DFT results

| Compound | Symmetry | Functional | Mean atomic volume [Å³ per atom] | observed |
|---|---|---|---|---|
| TiCu2MgO4 | C2/m | DFT-PBE | 11.7 | - |
| Bi2NiPd | P-3m1 | PET-OMat-S (machine-learned potential) | 21.4 | - |
| AlN | Fm-3m | WC | 8.3 | AlN (P63mc): volume = 10.43 Å³/atom (diffraction) |
| In2GaScO6 | R3 | SevenNet-l3i5 (machine-learned potential) | 12.0 | - |
| CdZnO2 | P4/mmm | DFT-PBE | 12.1 | - |
| TiZrN2 | R-3m | DFT-PBEsol | 10.6 | - |
| Sb2S3 | Pnma | SevenNet-0+D3(BJ) (machine-learned potential) | 22.7 | volume = 24.25 Å³/atom (173 K, diffraction) |
| Co2WVSi2 | Pmc2_1 | PET-OMat-S (machine-learned potential) | 12.3 | - |
| HfZnCu2Se4 | C2 | DFT-PBEsol | 22.4 | - |
| CuAl | P4/mmm | DFT-PBEsol | 13.0 | CuAl (C2/m): volume = 14.03 Å³/atom (diffraction) |
| NbTaP2 | Pc | DFT-r2SCAN | 15.8 | - |
| NaAsH6 | R-3m | DFT-PBE | 9.5 | - |
| TlCsI2Br | P4/mmm | DFT (LDA) | 41.5 | - |
| antifluorite K2Se | - | DFT (LDA) | 34.8 | volume = 37.69 Å³/atom (diffraction) |
| Ga3InO6 | R3 | DFT-PBEsol | 10.4 | - |
| PbTaS2 | P6_3/mmc | PET-OMAD-S (machine-learned potential) | 21.3 | - |
| SnCaCs2Br6 | P4/mmm | PET-OMAD-S (machine-learned potential) | 37.2 | - |
| MgZnCdO3 | Cm | DFT-PBEsol | 13.1 | - |
| HgZnTe2 | R3m | MACE-MPA-0 (machine-learned potential) | 33.3 | - |
| Ti3SrBa2O9 | P3m1 | DFT-PBE | 13.1 | - |
| GeSSe | P3m1 | PBE+D3(BJ) | 20.8 | - |
| Si3Ge2C7 | Cm | DFT-PBEsol | 11.2 | - |
| cubic TiBaO3 | Pm-3m | CHGNet 0.3.0 (machine-learned potential) | 13.2 | volume = 12.89 Å³/atom (diffraction) |
| Pb2SeTe | Pmc21 | DFT-PBEsol | 31.2 | - |